Computed values

Compound & Space group & System & Theory & Remark & Highest phonon wavenumber at q = 0 (without LO–TO splitting) [1/cm] & measured \\
\hline
SiGe & P63mc, No. 186 & -3% (11-20) biaxial strain & GFN1-xTB (tight binding) & without LO-TO splitting & 457 & Si0.5Ge0.5 (diamond-type random alloy, Fd-3m): highest zone-centre phonon = 490 cm⁻¹ (film, 300 K, Raman scattering) \\
In5P2As2Sb & Imm2, No. 44 & - & PET-MAD-S 1.6 (machine-learned potential) & without LO-TO splitting & 305 & - \\
MgCaS2 & R-3m, No. 166 & lattice parameters set to SrMgS2 values & DFT-PBEsol & without LO-TO splitting & 287 & - \\
MoSnSi & P3212 & -3% biaxial strain in the (0001) plane & MACE-MPA-0 (machine-learned potential) & without LO-TO splitting & 290 & - \\
wurtzite magnesium telluride & - & -4.5% (0001) biaxial strain & DFT-PBEsol & without LO-TO splitting & 288 & - \\
molybdenum ditelluride & - & two-dimensional (2D) nanosheet & PET-OMat-S (machine-learned potential) & without LO-TO splitting & 291 & - \\
Au3Zn & Pm-3m & - & optB88-vdW & without LO-TO splitting & 166 & - \\
senarmontite (antimony trioxide) & - & - & rev-vdW-DF2 & without LO-TO splitting & 677 & Sb2O3 (Pccn): highest zone-centre phonon = 683 cm⁻¹ (by Raman scattering) \\